Simulation summary

formula; symmetry; system; functional; remark; result; expt.
TaVSi2; P2/m; -; DFT (PBEsol); -; enthalpy of formation -0.3 eV atom⁻¹; -
MgNi2O3; C2/m; -; DFT (PBEsol); -; Debye characteristic temperature from elastic data 645.1 K; -
Pd2Cu; P63/mmc; -; DFT (r2SCAN); -; volume per atom 14 Å3/atom; -
MoNiGa; P-62m; -; AM05; -; average DOS within approximately ±0.2 eV of the Fermi level 1.222 states/eV per atom; -
CsRbY2Se4; P-6m2; -; PET-OMAD-S (machine-learned potential); -; enthalpy of formation -1.8 eV atom⁻¹; -
Ba2CaO3; Immm; -; DFT (PBEsol); -; enthalpy of formation -2.7 eV atom⁻¹; -
sodium tribromide; P-1; -; GW (G₀W₀@PBE); -; theoretical energy band gap 4.1 eV; -
rock-salt cadmium monosulfide; Fm-3m; under uniaxial strain of +4.5% in the [001] direction; PBEsol+D3(BJ); -; volume per atom 19 Å3/atom; unstrained CdS (F-43m): volume = 24.81 Å³/atom (diffraction)
SrCd2Si2; I4/mmm; -; DFT (PBEsol); -; volume per atom 22 Å3/atom; -
BaCaZn2Ge2; Imm2; -; DFT (r2SCAN); -; "average DOS within approximately ±0.4 eV of the Fermi level 0.215 states/eV per atom; maximum zone-centre phonon frequency ω_max of the modelled cell 234.5 cm⁻¹; alloy formation enthalpy from the P63/mmc parent compounds BaZnGe and CaZnGe 37.14 meV per atom"; -
Heusler MnCo2Si; Fm-3m; ε_biax = +1% in the (001) plane, all other strains zero; DFT (PBEsol); -; lowest zone-center optical phonon frequency (negative if imaginary) 252.0 cm⁻¹; -
GeSi3C6; Cm; at 10 GPa; DFT (r2SCAN); -; volume per atom 9 Å3/atom; -
LaCu2BiO2Se2; P4mm; biaxially strained by +1% in the (100) plane; DFT (PBEsol); -; volume per atom 17 Å3/atom; -
La2Ga2TeSe3; Pm; -; BLYP; doubtful: it includes the strain energy of another functional's geometry; enthalpy of formation -1.3 eV atom⁻¹; -
KNa2Au3BiSb; R3m; -; WC; -; volume per atom 26 Å3/atom; -
SrCaSi; P42/mmc; -; hybrid DFT (HSE06); -; theoretical energy band gap 0.6 eV; -
PbSn2Se2Te; P3m1; -; BEEF-vdW; doubtful: the gap is so narrow that the bands may be inverted; hole effective mass mh* harmonically averaged over directions 0.093 m₀; -
RbBe4As3; P4/mmm; -; GAM; -; "C33 70.44 GPa; C44 23.29 GPa; isotropic Poisson ratio (VRH) 0.238; polycrystalline longitudinal elastic wave velocity vl 4.558 km/s; S-wave velocity of the polycrystalline material 2.674 km/s; Debye characteristic temperature from elastic data 334.4 K"; -
LaNiZnGe2; I-4m2; -; HISS+SOC; -; theoretical energy band gap 0.0 eV; -
copper indium selenide; P-4m2; biaxially strained by +3% in the (001) plane; DFT (LDA); -; volume per atom 24 Å3/atom; unstrained CuInSe2 (I-42d): volume = 24.26 Å³/atom (diffraction)
BaSe2Te; Cc; -; DFT (r2SCAN); doubtful: it relaxed to a cell whose proportions differ from the given one's by over 8%; "hole effective mass mh* harmonically averaged over directions 0.823 m₀; arithmetic mean of the Voigt and Reuss shear moduli 8.35 GPa; E_VRH 21.88 GPa; isotropic Poisson ratio (VRH) 0.311; polycrystalline longitudinal elastic wave velocity vl 2.575 km/s"; -
NbMoSSe3; P3m1; -; r2SCAN+D3(BJ); -; "lattice parameter along the a axis 3.344 Å; c 12.75 Å; density 6.159 g/cm³; average nearest-neighbor distance ⟨dNN⟩ 2.522 Å"; -
La3FeBi; R3m; -; HSEsol+SOC; -; volume per atom 28 Å3/atom; -
Ga2B4N3P3; C222; -; PET-OMAD-S (machine-learned potential); without LO-TO splitting; highest Γ-point phonon frequency 856 cm⁻¹; -
MgWS4; P2/c; -; hybrid DFT (HSE06); -; volume per atom 20 Å3/atom; -
SrCaPb2TeSe3; Pm; -; DFT (r2SCAN); -; enthalpy of formation -1.4 eV atom⁻¹; -
YFI2; P63/mmc; +1.5% biaxial strain in the (11-20) plane; vdW-DF; without LO-TO splitting; highest Γ-point phonon frequency 280 cm⁻¹; -
SrZnC2O6; R-3; biaxially strained by +0.75% in the (10-10) plane; DD-PBE0; -; theoretical energy band gap 8.0 eV; -
MnRuCoAl; F-43m; -; hybrid DFT (HSE06); -; "average DOS within approximately ±0.2 eV of the Fermi level 0.531 states/eV per atom; spin polarisation near the Fermi level -24.64 %; largest single-site spin moment (m_max) 4.054 μ_B"; -
La3In2Ga; P-3m1; under uniaxial strain of +1.5% in the [11-20] direction; DFT (PBEsol); -; lowest zone-center optical phonon frequency (negative if imaginary) 58.85 cm⁻¹; -
K2SeS; P63mc; +4.5% biaxial strain in the (0001) plane; DFT (r2SCAN); without LO-TO splitting; highest Γ-point phonon frequency 360 cm⁻¹; -
Sr2H2O2ClBr; P3m1; -; DFT (PBEsol); -; volume per atom 19 Å3/atom; -